Calculated properties

| Formula | Space group | Method | Volume [Å³/atom] | experimental value |
|---|---|---|---|---|
| TbInZrS₅ | Pnma, No. 62 | r2SCAN | 22 | - |
| CuSnP | P4/nmm, No. 129 | r2SCAN+rVV10 | 18 | - |
| FeReF7 | P1 | r2SCAN+U+rVV10 | 12 | - |
| Zn2N | R-3m | r2SCAN | 15 | - |
| CsNa₂LaBi₂ | Pbcm, No. 57 | r2SCAN | 42 | - |
| La₂YCuO₅ | P2₁/m, No. 11 | r2SCAN | 16 | - |
| TiSO₄ | P4̄2m, No. 111 | r2SCAN+U+rVV10 | 15 | - |
| Zr₁₈Nb₅Mo₃Co₂ | P6̄m2, No. 187 | r2SCAN | 21 | - |
| ScSbS₃ | P2₁/m, No. 11 | r2SCAN+rVV10 | 22 | - |
| MnP-type iron(II) sulfide | - | r2SCAN+rVV10 | 14 | FeS (P-62c): volume 15.09 Å³/atom (diffraction) |
| YInHfTe₅ | P2₁/c, No. 14 | r2SCAN+rVV10 | 34 | - |
| ScVAsSe2 | P21/m | r2SCAN+rVV10 | 21 | - |
| ZrNbWN₅ | Pnma, No. 62 | r2SCAN | 13 | - |
| Ni₂ScNbO₆ | P2₁, No. 4 | r2SCAN+U | 11 | - |
| BaVC | P4/nmm, No. 129 | r2SCAN | 27 | - |
| MgNiFeSnSe₄ | P4̄m2, No. 115 | r2SCAN+rVV10 | 22 | - |
| iron(II) molybdate (FeMoO₄) | P4̄2₁m, No. 113 | r2SCAN+U | 11 | - |
| Gd₂IrO₅ | Pnma, No. 62 | r2SCAN | 14 | - |
| CuMnFeO₄ | P4₁22, No. 91 | PBE0 | 11 | - |
| Ca₂Nd₂Cu₃O₈ | I4/mmm, No. 139 | r2SCANh | 12 | - |
| Ni3Pd2 | R-3m | PBEsol | 12 | - |
| ZrFe₅Ge | Pmma, No. 51 | r2SCAN | 14 | - |
| arsenic monofluoride (AsF) | P2₁, No. 4 | r2SCAN+rVV10 | 20 | - |
| ZrRu2O6 | Pmn21 | r2SCAN | 11 | - |
| Ca₃TiOS₄ | P1, No. 1 | r2SCAN | 21 | - |
| Ti₃Fe₃N | Fd3̄m, No. 227 | BEEF-vdW | 12 | - |
| CeCoB₄ | P4/mmm, No. 123 | r2SCAN | 10 | - |
| Ti₃NbP₅ | P6̄2m, No. 189 | r2SCAN+rVV10 | 16 | - |
| W₂Te₃ | R3̄, No. 148 | r2SCAN+rVV10 | 25 | - |
| Bi₂RuO₇ | Ima2, No. 46 | r2SCAN+rVV10 | 15 | - |
| Y₂BiO₅ | P2₁, No. 4 | r2SCAN+rVV10 | 14 | - |
| BaLaYHfO₆ | P2₁, No. 4 | r2SCANh | 15 | - |